Calculated properties

Within BLYP, 2H-molybdenum diselenide (#194) (remark: it relaxed far from the starting structure) is found to have a high-frequency dielectric constant of 7.39. Measurements on it find an electronic permittivity of 17.1 (2H, in the basal plane, infrared reflectivity).

Within PBE+U, barium manganite (BaMnO3) (#186) (remark: without LO-TO splitting) is found to have a maximum zone-center phonon frequency (no LO-TO splitting) of 623 cm⁻¹. In the lab, BaMnO3 (P63mc) shows a highest zone-centre phonon of 660 cm⁻¹ (single crystal, 295 K, Raman).

wolframite-type magnesium tungstate was studied in r2SCAN, where its top Γ-point phonon frequency ν_max with the long-range dipole-dipole (LO-TO) correction equals 932 cm⁻¹.

NaVSi2O6 (C2/c) was studied in rVV10 (remark: in its own antiferromagnetic order), where its magnetization M equals 0.00 μB/atom.

Within B3LYP, KTiO(AsO4) (Pna21) is found to have an a-axis length of 13.282 Å, a cell length b of 6.645 Å and a unit-cell parameter c of 10.893 Å. Experimentally, it has a = 13.138, b = 6.582, c = 10.787 Å (diffraction, on the paper's own axes).

δ-yttrium(III) sulfide was studied in r2SCAN, where its ΔE_f equals -2.40 eV atom⁻¹. As measured, it has a formation enthalpy of -1180 kJ/mol (298 K).

rock-salt ytterbium monosulfide was studied in optB88-vdW, where its bulk elastic modulus equals 46 GPa. Measurements on it find a bulk modulus of 72 GPa (298 K).

YCu (Pm-3m) was studied in PBEsol, where its a-axis length equals 3.425 Å. Experimentally, it has a = 3.476 Å (CsCl type, 298 K).

RbClO3 (R3m) was studied in r2SCAN, where its mean atomic volume equals 17.3 Å³/atom. When it is measured, the volume is 17.51 Å³/atom (diffraction).

Within PBE+D3, BaNd2Ti3O10 (#11) is found to have an a-axis length of 7.723 Å, a cell length b of 7.618 Å, a unit-cell parameter c of 14.345 Å and an angle β between lattice vectors a and c of 97.64 °.

Within DD-r2SCANH with spin-orbit coupling, Hg3Se2Br2 (#12) (lattice parameters and atomic positions from r2SCAN+rVV10) is found to have a computed E_g (direct) of 2.83 eV. In the lab, Hg3Se2Br2 (C2/m) shows a band gap of 2.22 eV (direct).

Within optB86b-vdW, tantalum pentachloride (TaCl5) (#12) is found to have a ΔE_f of -1.56 eV atom⁻¹. In the lab, it shows a formation enthalpy of -859.8 kJ/mol (298 K).

Within r2SCAN+rVV10, CdSb-type zinc monoantimonide is found to have a bulk elastic modulus of 59 GPa. Experiment gives it a bulk modulus of 54.75 GPa (single crystal, 300 K, Hill average of ultrasonic elastic constants).

Within vdW-DF-cx, alpha-tungsten monoboride (#141) is found to have a modulus of elasticity in shear (isotropic) of 210 GPa, an E_iso of 526 GPa, an aggregate Poisson's ratio of 0.254, a second-order elastic constant C11 of 574 GPa, a second-order elastic constant C12 of 248 GPa and a second-order elastic constant C13 of 240 GPa. Experimentally, WB (β, orthorhombic Bf CrB-type, Cmcm) has a Young's modulus of 608 GPa.

Within r2SCAN, rock-salt thorium mononitride is found to have a ΔE_f of -1.73 eV atom⁻¹. Experiment gives it a formation enthalpy of -391.2 kJ/mol (298.15 K, National Bureau of Standards selected value).

Ba3NiTa2O9 (P-3m1) was studied in r2SCAN, where its a-axis length equals 5.757 Å and its unit-cell parameter c equals 7.083 Å. In experiments on Ba3NiTa2O9 (P-3m1), a = 5.755, c = 7.075 Å (1:2 ordered hexagonal perovskite).